Computed values

- Na16Pt7SnH16F64 (C2/m): HSE computed VBM–CBM gap 4.78 eV
- (101) CsCu4Se3 surface (P4/mmm): r²SCAN surface energy γ 0.23 J/m2
- (010) Sr2LaSbO6 surface (P21/c): r²SCAN surface energy γ 1.09 J/m2
- (11-28) LaNiAs surface (P63/mmc), no spin: r²SCAN surface energy γ 1.11 J/m2
- Cd3(PO4)2 (P21/c), (001) surface: r²SCAN surface energy γ 0.61 J/m2
- (112) Mo2CuAl5 surface (P4/mmm): r²SCAN adsorption energy of H2O calculated with the r²SCAN functional -0.77 eV, adsorption energy of NH3 calculated with the r²SCAN functional -1.18 eV, r2SCAN adsorption energy difference (H2O minus NH3) 0.416 eV
- BaLa2Mn6Si6 (I4/mmm): r²SCAN E_f -0.55 eV per atom
- KScO2 (R-3m): r2SCAN+rVV10 E_f -3.09 eV per atom
- CdNiFe4O8 (R3m): r2SCAN+U E_f -1.55 eV per atom
- Ti4NiAg (P4/mmm): r2SCAN+rVV10 atomic volume 15.6 Å^3/atom
- Mn3Co4Ge (I4/mmm): r²SCAN mean formation energy of a set of vacancies 1.74 eV
- (001) Sr20Ta8O39 surface (P1): r²SCAN (remark: on the SrO side of (001), next to O, Sr and Ta) r2SCAN energy of H2 fragments coadsorbed on neighboring sites 0.06 eV
- KSb2Se4 (P-1): r2SCAN+rVV10 bulk modulus 21 GPa
- Gd2AgSi3 (Fddd): r2SCAN+rVV10 atomic volume 20.0 Å^3/atom
- SrPtTeO6 (P312): HSE computed VBM–CBM gap 4.07 eV
- L12 YPd3 (Pm-3m): the RPA on formation and cohesion (on r2SCAN's orbitals) compound formation energy from RPA total energies -0.92 eV per atom, atomisation energy per atom within the random phase approximation (RPA) 4.66 eV per atom [lab value: formation enthalpy = -316 kJ/mol (direct synthesis calorimetry)]
- Nd2ZnPtO6 (P21/c): HSE06 with spin-orbit coupling where it matters, over all directions (remark: without spin-orbit coupling) electron effective mass m* 1.20 mₑ
- Y5Pb3 (P63/mcm): r2SCAN+rVV10 shear modulus G 46 GPa, elastic modulus (E) 111 GPa
- Li2PdSn (F-43m): r2SCAN+rVV10 magnetization M 0.00 μ_B/atom
- pyrochlore Tl2Pt2O7, no spin: r²SCAN atomic volume 12.0 Å^3/atom
- WC-type niobium nitride: RPA on RPBE's orbitals, for r2SCAN+rVV10's lowest face RPA surface energy 3.16 J/m2
- Sr2Cu2ZrS5 (C2/m): r²SCAN static dielectric constant ε_0 25.5
- Cu(NH3)2(C2N3)2 (P21/c): r2SCAN+rVV10 E_f 0.04 eV per atom
- BiScSe3 (Pnma), neutral selenium vacancy (V_Se), Se-rich: r2SCAN+rVV10 ΔE_f 1.99 eV